Computed values

Formula; Symmetry; Functional; Energy of formation [eV/atom]; measured
D024 HfPd3; P63/mmc; r²SCAN+D3; -0.89; formation enthalpy -354 kJ/mol